crystal	space group	system	measured	method	calculated smallest direct gap [eV]
Sc3Al2N5(001) surface	Immm	22.8 Å thick film	-	SCAN	0.916
brucite MgH2O2	-	2D sheet, 2-layer	-	r2SCAN+D4	4.159
BaSiN2(001) surface	Cmce	3.8 Å thick film	bulk BaSiN2 (Cmce): band gap = 4.1 eV (powder, diffuse reflectance)	HSE06@PBE	2.402
SrLaGaO4	I4mm	-	-	DFT-PBE	3.618
anhydrite (calcium sulphate)	Cmcm	(001)-oriented surface, 3.5 Å thick film	-	hybrid DFT (HSE06)	7.006
In2AlN3	-	(100) film, about 10 Å thick (on the ordered crystal's own axes)	-	DFT-PBEsol	0.769
Al2AsSb	R3m	-	-	DFT-PBEsol	0.344
SrH2	Fm-3m	(111) surface, 6.8 Å film	-	DFT-PBEsol	3.088